First-principles data

| Crystal | Symmetry | Method | Result | experiment |
|---|---|---|---|---|
| KEuGeS4 | P21, no. 4 | vdW-DF2 | lattice constant a 6.885 Å; length of lattice vector b 6.917 Å; unit cell dimension c 8.688 Å; lattice parameter β 107.53 deg | - |
| CsLu7S11 | Cmce, no. 64 | AM05 | lattice constant a 15.191 Å; length of lattice vector b 13.269 Å; unit cell dimension c 18.684 Å | a = 15.228, b = 13.357, c = 18.777 Å (293 K, diffraction, on the paper's own axes) |